First-principles data

compound	space group	functional	volume per atom [Å^3/atom]	measured
Li2RhAl	F-43m, #216	r2SCAN	13.2	volume 13.57 Å³/atom (diffraction)